First-principles data

crystal & symmetry & case & theory & remark & result & experiment \\
\hline
Cu2GeTe4Zn & Pc & temperature: 300 & Boltzmann equation in r²SCAN+rVV10 & - & mean lattice thermal conductivity at 300 K by the Boltzmann equation in r2SCAN 8.12 W/(m K); lattice thermal conductivity in its worst direction at 300 K by the Boltzmann equation in r2SCAN 7.72 W/(m K); ratio of the best direction's lattice thermal conductivity to the worst's at 300 K by the Boltzmann equation in r2SCAN 1.10; mean width of the phonons, as a share of their frequency, at 300 K by the Boltzmann equation in r2SCAN 1.16 %; share of the lattice thermal conductivity that is tunnelling between modes at 300 K by the Boltzmann equation in r2SCAN 1.47 % & Cu2GeTe4Zn (I-4): thermal conductivity = 3.8 W/(m K) (295 K, less the electrons' part, lattice part) \\
NaS2Sc & R-3m & (10-14) facet & r²SCAN+rVV10 & - & surface energy 0.60 J/m2 & - \\
SnC2H6F2 & P21/c & - & r²SCAN+rVV10, calibrated & - & isomer shift of ¹¹⁹Sn 1.37 mm/s & - \\
CaHgO2 & Cmcm & - & r²SCAN0, of the electrons alone, at long wavelengths & - & refractive index 1.730; birefringence 0.124 & - \\
Bi2F12Hg4Ta & P1 & wavelength: 633, thickness: 10 & r²SCAN+rVV10 & - & contrast of the reflectance between polarisations at 633 nm 70 points & - \\
BeGa2ThN4 & P3121 & - & DFT-r2SCAN & - & formation energy -0.89 eV/atom & - \\
Ag3Ru4Te8SeCl & Pmn21 & - & DFT-r2SCAN & - & volume 23.0 Å³/atom & - \\
As2Mg2Pb & Pnma & - & r²SCAN+rVV10 & - & volume 25.6 Å³/atom & - \\
Fe2O4Sr & Cmc21 & - & DFT-r2SCAN & - & volume 14.1 Å³/atom & Fe2O4Sr (P21/c): volume = 14.32 Å³/atom (diffraction) \\
BrFSn & P212121 & (011) facet & DFT-r2SCAN & - & surface energy 0.15 J/m2 & - \\
Ho2NiB10 & Pbam & - & DFT-r2SCAN & - & highest vibration at Γ, without the longitudinal shift 1263 cm⁻¹; lowest optical vibration 64 cm⁻¹; root-mean-square frequency of the vibrations 636 cm⁻¹ & - \\
Hg3STe2 & Imm2 & - & DFT-HSE06 & without spin-orbit coupling & calculated band gap 0.00 eV & - \\
double perovskite La2MnO6Ti & - & - & r²SCAN+U & - & volume 12.8 Å³/atom & - \\
SrTe4Y3 & Pm-3m & - & r²SCAN+rVV10 & - & formation energy -1.61 eV/atom & - \\
I2LaSe4Sr2Y2 & P3m1 & - & r²SCAN+rVV10 & - & density 5.29 g/cm³; energy above competing phases 54 meV/atom; cohesive energy 4.84 eV/atom; states at Fermi level 0.39 per eV per atom & - \\
FHf4In2N8Na3 & R-3m & (0001) facet & DFT-r2SCAN & - & surface energy 0.99 J/m2 & - \\
Mg4N11Zr7 & C2/m & - & r²SCAN+rVV10 & - & bulk modulus 222 GPa & - \\
BiFO & Pnma & - & DFT-r2SCAN & - & density 8.34 g/cm³; cohesive energy 3.87 eV/atom & BiFO (zavaritskite, P4/nmm): density = 9.21 g/cm³ (calculated from X-ray cell) \\
CsRu(CN)3 & Fm-3m & (110) surface & r²SCAN+rVV10 & - & ionization potential 5.69 eV & - \\
BaN4 & P42/mnm & - & DFT-r2SCAN & the magnetic order is undecided & largest atomic moment 0.14 μB; magnetisation 0.00 T; size of the spin polarisation at Fermi level 0.00 % & - \\
tetragonal La4Ni3O10 & - & - & DFT-r2SCAN & - & volume 12.1 Å³/atom & La4Ni3O10 (Cmce): volume = 12.16 Å³/atom (diffraction) \\
AlGaY & P63/mmc & (11-28) facet & DFT-PBEsol & - & surface energy 1.35 J/m2 & - \\
AsLiO7P2 & C2 & - & HSE06, on the structure from r²SCAN & - & electronic permittivity in HSE06 3.17 & - \\
BBe2Cu5S10Si2 & I-4 & - & DFT-r2SCAN & - & density 3.74 g/cm³; energy above competing phases 18 meV/atom; cohesive energy 4.27 eV/atom & - \\